D019 Ni$_{3}$In, Pt$_{Ni}$, substituted fraction x = 1/18 / MS1 / density of states within about 0.4 eV of the Fermi level 0.621 states/eV per atom / spin polarisation near the Fermi level -36.72 % / largest spin moment on one atom 0.543 μB
NbRh (No. 10) / DFT-PBEsol / energy of formation -0.41 eV/atom
WMo3S2Se6 (Pm), neutral Se-on-S antisite (next to 2 Mo and 1 W), 24-atom cell, from the pure elements / rVV10 / defect formation energy 0.58 eV
HfS$_{3}$ (No. 11), Sc$_{Hf}$, substituted fraction x = 1/8 / HSE06+D3(BJ) / computed widest gap near the Fermi level 1.801 eV / computed gap between filled and empty levels 0.000 eV; vs experiment: undoped HfS3 (monoclinic P2_1/m, P21/m): band gap = 2.45 eV (single crystal, UV-VIS absorption)